DFT results

PBEsol gives tungsten replacing molybdenum (site 2 of 2) in C5Hf2Mo2Nb2 in #8 (W doping level: 25%) a density of states within about 0.4 eV of the Fermi level of 0.346 states/eV per atom.
HSE06@PBE predicts that the (11-20) face of ferroelectric LiO3Ta in #161 (7.7 Å slab) has an ionization energy of 8.19 eV.
revTPSS gives a neutral silicon vacancy defect in AlNaSi in #67 (biaxially strained by -1% in the (110) plane, supercell of 24 atoms, pure-element chemical potentials) (remark: doubtful: it includes the strain energy of another functional's geometry) a formation energy of 1.33 eV.
Measurements on SnSe (orthorhombic (GeS-type, Pnma)) find an electron affinity of 4.03 eV ((100) face, photoemission plus optical absorption). LDA gives a sheet of alpha-SnSe in Pnma (1 layer) an electron affinity of 3.73 eV.
SevenNet-0 (machine-learned potential) predicts that neutral fluorine in an interstitial position in Al2InO6Sc in #146 (40 atoms per supercell, pure elements as reference) has a formation energy of 1.17 eV.
LDA gives the (100) face of Al2NiPt in #139 (6.2 Å slab) a density of states within about 0.2 eV of the Fermi level of 0.414 states/eV per atom.
Measurements on MoS2 (2H monolayer, P63/mmc) find an ionisation energy of 6.02 eV (monolayer, UPS). PBE+D3(BJ) gives a 2D sheet of rhombohedral MoS2 (2-layer slab) (remark: doubtful) an ionization energy of 5.32 eV.
PBEsol predicts that cubic GaMn3 in #225 (remark: not the ground state; doubtful: the cells may be in different spin or electronic states, so their differences needn't come from the stated change) has a density of states within about 0.2 eV of the Fermi level of 1.380 states/eV per atom.
PBE+D3 gives neutral lithium in an interstitial position in B4NP3 in #25 (32-atom simulation cell) (remark: doubtful) a net spin moment of the cell of 0.000 μB and a largest spin moment on one atom of 0.000 μB.
MACE-MPA-0 (machine-learned potential) predicts that O8SiSn2Ti in #6 has a formation energy of -2.31 eV/atom.
r²SCAN gives the (11-20) face of CoFe in #187 (7.5 Å slab) a work function of 4.10 eV.
r²SCAN predicts that silicon replacing nitrogen (site 6 of 6) in Al3GaIn2N6 in #156 (sublattice concentration 1/18) has a lattice constant a of 3.299 Å, a lattice constant c of 16.26 Å, a mean distance from the doped site to its 4 nearest neighbours of 2.400 Å and a change in volume per atom of 4.466 %.